SrCu$_3$O$_4$ (No. 223) by r2SCAN+U -> highest magnetic moment on any atom 0.58 μ_B, magnetisation μ$_{0M}$ 0.00 T, energy change from FM to the most stable non-FM ordering -69.2 meV per magnetic atom
LiPtTe (No. 164) by r2SCAN+D4 -> E$_{form}$ -0.5 eV atom⁻¹
KH2S3 (P1) by r2SCAN+rVV10 -> cell volume per atom 20 Å^3/atom
Ga8Ge (Fmmm) by r2SCAN -> net magnetization 0.0 Bohr magnetons per atom
MgPt$_3$ (No. 221), compare: mixture by LDA -> volume in the local-density approximation 14.61 Å^3/atom, E$_f$ (LDA) -0.597 eV atom⁻¹ [measured: formation enthalpy = -178 kJ/mol (powder, 298 K, solution calorimetry in tin); MgPt3 (P4/mmm): volume = 14.00 Å³/atom (diffraction)]
PdRuO$_4$ (No. 10) by r2SCAN -> highest magnetic moment on any atom 0.87 μ_B, magnetisation μ$_{0M}$ 0.00 T, absolute DOS spin polarization at E$_F$ 0.00 %, energy change from FM to the most stable non-FM ordering -66 meV per magnetic atom
Ba$_2$NdBiO$_6$ (No. 14) by HSE06 (remark: 4f levels left out) -> calculated minimum direct band gap 3.69 eV
Lu17Al15O48 (P-1) by r2SCAN -> E$_{form}$ -3.6 eV atom⁻¹
beta1-Cu$_3$Al(211) surface (No. 225) by r2SCAN -> surface formation energy 1.6 J m-2
CsSc$_3$Te$_5$ (No. 12) by r2SCAN+rVV10 -> net magnetization 0.0 Bohr magnetons per atom
BiAuO$_2$ (No. 71) by r2SCANh -> calculated band gap E$_g$ 1.0 eV
CrAsO$_4$ (No. 63) by HSE06 -> calculated band gap E$_g$ 4.0 eV
Co$_4$Ni$_4$IrCu$_3$ (No. 164) by r2SCAN -> ρ$_{calc}$ 10.55 g/cc, ΔE vs. competing phases 84 meV/atom, energy of cohesion 4.63 eV atom⁻¹, total DOS at the Fermi energy 0.90 per eV per atom
Mg$_{24}$PN$_{15}$(40$\bar{4}$1) surface (No. 148) by r2SCAN -> surface formation energy 1.1 J m-2
TlVO$_3$(010) surface (No. 57) by r2SCAN -> surface formation energy 0.2 J m-2
CrMoO$_4$ (No. 12) by r2SCAN+U -> highest magnetic moment on any atom 2.36 μ_B, magnetisation μ$_{0M}$ 0.00 T, energy change from FM to the most stable non-FM ordering -26 meV per magnetic atom
SnB$_4$O$_7$ (No. 9) by HSE06 -> calculated band gap E$_g$ 4.5 eV
Ca$_4$AuSb$_2$ (No. 122) by r2SCAN -> elastic shear modulus 19 GPa, modulus of elasticity in tension 48 GPa
CaAlGeN$_3$ (No. 9) by r2SCAN+rVV10 -> cell volume per atom 12 Å^3/atom
LaSb$_3$Se$_6$(10$\bar{1}$) surface (No. 11) by RPBE -> RPBE-calculated hydrogen adsorption energy ΔE_H* 1.14 eV
Ti$_2$Al$_3$N(0001) surface (No. 194), slab: large by learned potential, on a structure that it relaxed and DFT didn't -> E$_{ads}$(Cl) from an ML potential on its own relaxed geometry without DFT relaxation -1.56 eV, ML-potential ΔE$_{ads}$(OH) on the ML-relaxed, not DFT-relaxed, structure -1.33 eV, MLIP adsorption energy of Cl relative to that of OH (MLIP-relaxed structure, no DFT relaxation) -0.23 eV
Rb$_7$Bi$_6$ScHf$_2$O$_{18}$ (No. 162) by r2SCAN -> elastic shear modulus 19 GPa, modulus of elasticity in tension 48 GPa
NaSbO$_2$ (No. 15) by HSE06 -> calculated band gap E$_g$ 2.3 eV
CsNdIr4Si4 (P4/mmm) by r2SCAN -> E$_{form}$ -0.8 eV atom⁻¹